DFT results

formula  space group  theory  result  experiment
B33 ZrNi  -  vdW-DF-cx  length of lattice vector a 3.267 angstrom; b-axis lattice constant 9.887 angstrom; lattice constant c 4.023 angstrom  a = 3.268, b = 9.937, c = 4.101 Å (diffraction, on the paper's own axes)
cesium erbium zinc telluride CsErZnTe3  Cmcm, orthorhombic  vdW-DF3-opt2  length of lattice vector a 4.350 angstrom; b-axis lattice constant 16.647 angstrom; lattice constant c 11.509 angstrom  a = 4.36, b = 16.706, c = 11.534 Å (153 K, diffraction, on the paper's own axes)
perovskite MgNi3C  -  rev-vdW-DF2  length of lattice vector a 3.802 angstrom  a = 3.812 Å (powder)
CeSn3  Pm-3m  B3LYP  length of lattice vector a 4.852 angstrom  a = 4.722 Å (ordered Cu3Au type)